Computed values

cubic TiS2 (Fd-3m), +6.75% shear strain between [110] and [001] by GFN1-xTB (tight binding) (remark: without LO-TO splitting) → top zone-centre optical mode 348 1/cm
ordered Cs0.75Rb1.25Se (No. 6) by DFT (PBEsol) (remark: without LO-TO splitting) → top zone-centre optical mode 117 1/cm
alpha-quartz germanium(IV) oxide, +3% biaxial strain in the (0001) plane by DFT (PBEsol) (remark: without LO-TO splitting) → top zone-centre optical mode 908 1/cm; vs measured: unstrained GeO2 (P3121): highest zone-centre phonon 960 cm⁻¹ (Raman)
Sr2SnPbSi (No. 6) by hybrid DFT (HSE06) (remark: without LO-TO splitting) → top zone-centre optical mode 288 1/cm
baria (No. 194) by DFT-LDA (remark: without LO-TO splitting) → top zone-centre optical mode 265 1/cm; vs measured: BaO (Fm-3m): highest zone-centre phonon 146 cm⁻¹ (infrared TO mode)
In2GaTeSe2 (No. 156) by rVV10 (remark: without LO-TO splitting) → top zone-centre optical mode 239 1/cm
Ba2CdCaSe4 (No. 10) by DFT (r2SCAN) (remark: without LO-TO splitting) → top zone-centre optical mode 203 1/cm
Cu2ZnBr4 (P-42m), at 4.5 GPa by PET-OMAD-S (machine-learned potential) (remark: without LO-TO splitting) → top zone-centre optical mode 235 1/cm
zinc-blende Si0.5Ge0.5, +2.4% shear strain between [001] and [110] by DFT (PBEsol) (remark: without LO-TO splitting) → top zone-centre optical mode 410 1/cm; vs measured: Si0.5Ge0.5 (diamond-type random alloy, Fd-3m): highest zone-centre phonon 490 cm⁻¹ (film, 300 K, Raman scattering)
GeSi3 (P-4m2), at 6 GPa by DFT (PBEsol) (remark: without LO-TO splitting) → top zone-centre optical mode 522 1/cm; vs measured: Si0.75Ge0.25 (diamond-type random alloy, Fd-3m): highest zone-centre phonon 502 cm⁻¹ (film, 300 K, Raman scattering)
BaSrSi (F-43m) by PET-OMat-S (machine-learned potential) (remark: without LO-TO splitting) → top zone-centre optical mode 167 1/cm
Ti2Ge3C5 (R3m) by PET-OMAD-S (machine-learned potential) (remark: without LO-TO splitting) → top zone-centre optical mode 731 1/cm